Computed values

Within HSE06@PBE, GeO4Si (Cmmm, #65) is found to have a calculated E_g of 4.5 eV.
Within PBEsol, the (11-20) surface of CaCdSb2Zn (P3m1, #156) (9.1 Å film) is found to have an ionization potential of 4.1 eV.
Within r2SCAN, a neutral Cu interstitial in Nb2AsP (Imm2) (36-atom cell, from the pure elements) is found to have a defect formation energy of 1.7 eV.
CuO6Sr2Te (I4/m, #87) was studied in HSEsol, where its calculated energy of the lowest unoccupied state relative to the highest occupied state equals 2.845 eV and its maximum local spin moment equals 0.747 μB. As measured, it has an ordered moment of 0.69 μB (for Cu, at 1.5 K, by neutron diffraction).
Within PBEsol, the (010) surface of As2Ga3Sb (Imm2, #44) (6.2 Å film) is found to have a specific surface energy of 0.7 J/m².
A freestanding sheet of In2SeTe (C2/m, #12) (1 layer) was studied in r²SCAN+D3(BJ), where its formation energy per atom equals -0.4 eV/atom.
Within PBE+D2, Sb2Se3 (Pnma) is found to have a calculated E_g of 0.8 eV. Experiment gives Sb2Se3 (Pnma) a band gap of 1.2 eV (300 K).
Within PBEsol, the (010) surface of FeGeSi (Ima2, #46) (8.5 Å film) is found to have a specific surface energy of 1.9 J/m².
A neutral Te vacancy (site 4 of 6) in BiSb3Te6 (Cm) (30-atom cell) was studied in PBE+D4 (remark: doubtful: the average over energy may be far from the value at the Fermi level itself, and can even change the other way), where its density of states within about 0.4 eV of the Fermi energy equals 0.277 states/eV per atom.
The (001) surface of B3Fe4 (C2/c, #15) (3.7 Å film) was studied in PBE, where its work function Φ equals 4.5 eV.
Within PBE, a neutral Cs-on-Rb antisite in CsRbKCrF6 (F-43m) (40-atom cell, from the pure elements) (remark: doubtful: it includes the strain energy of another functional's geometry) is found to have a defect formation energy of 0.0 eV.
The (100) surface of B2FeNi (Pmn21, #31) (6.1 Å film) was studied in r2SCAN (remark: doubtful), where its density of states within about 0.2 eV of the Fermi energy equals 0.394 states/eV per atom.
Within PBE, the (11-20) surface of CoNiSi4 (R-3m, #166) (3.8 Å film) is found to have a specific surface energy of 1.4 J/m².
The neutral V_Te defect in a sheet of GaTe (36-atom cell, Te-rich) was studied in PBE, where its defect formation energy equals 2.5 eV.
Within MACE-MPA-0 (machine-learned potential), the (100) surface of Co2CSe (Pmn21) (7.0 Å film) is found to have a specific surface energy of 0.6 J/m².
The (11-20) surface of 2H-Ag (8.8 Å film) was studied in rev-vdW-DF2 (remark: doubtful), where its density of states within about 0.2 eV of the Fermi energy equals 0.202 states/eV per atom.
Within PET-OMat-S (machine-learned potential), the (11-20) surface of TaSiC2 (P3m1) (6.4 Å film) is found to have a specific surface energy of 1.8 J/m².
Within r2SCAN, the (010) surface of cryolite-type Cl6Na3Sc (14.4 Å film) is found to have a calculated lowest direct bandgap of 3.793 eV.
Within PBE+D3(BJ), a sheet of VTeSe (P3m1) (1 layer) is found to have a magnetization M of 0.3 Bohr magnetons per atom.
AgCo (P4/mmm, #123) was studied in MACE-MPA-0 (machine-learned potential), where its volume per atom equals 15 Å^3/atom.
Within RPBE, the (010) surface of O2Ti (Pnma, #62) (5.7 Å film) is found to have an ionization potential of 7.7 eV. When O2Ti (phase not stated) is measured, the ionisation energy is 7.3 eV.
Within PBEsol, the Fe_Co defect in CoNi3Si4 (Pm, #6) (under +2% of biaxial strain in the (100) plane (on the ordered crystal's own axes), 1 in 4) is found to have a ΔE_sub of 0.3 eV.
The (100) surface of KLaHf2O6 (I-42m) (11.4 Å film) was studied in HSE06@PBE, where its CBM depth below vacuum equals 1.6 eV.
The neutral Au_K defect in AuF4K (I4/mcm, #140) (24-atom cell, from the pure elements) was studied in PBE, where its defect formation energy equals 6.0 eV.
P substituting for O (next to 1 Si) in Mg4SnSiO8 (F-43m) (12.5% P) was studied in r2SCAN, where its calculated widest gap in the density of states around E_F equals 0.370 eV and its calculated energy of the lowest unoccupied state relative to the highest occupied state equals 0.000 eV.
Within PBEsol, the W_Mo defect in F3Mo (R-3c, #167) (1 in 8) is found to have a lattice constant a of 5.331 Å, a c lattice constant of 14.33 Å, a ⟨d⟩ from the doped site to its 6 NNs of 2.026 Å and a ΔV_atom/V_atom of 0.155 %.
Within PBE+D3(BJ), the Sb_S defect (next to 3 Ta) in MoS4Ta (P-6m2, #187) (1 in 16) is found to have a density of states within about 0.4 eV of the Fermi energy of 0.308 states/eV per atom.
Within WC, the (001) surface of rock salt CHf (Fm-3m, #225) (4.7 Å film) (remark: doubtful) is found to have a work function Φ of 3.2 eV. In the lab, CHf (Fm-3m) shows a work function of 4.63 eV.
4H-CSi was studied in HSE06@PBE, where its calculated E_g equals 3.2 eV. Measurements on it find a band gap of 3.3 eV (4H).
GaSb was studied in PBE+D4, where its volume per atom equals 29 Å^3/atom.
Within GLLB-SC, MgTe2Zn (P3m1, #156) is found to have a calculated lowest direct bandgap of 2.224 eV.
The (100) surface of Ge2IrPt (Pmn21, #31) (5.5 Å film) was studied in LDA, where its work function Φ equals 5.0 eV.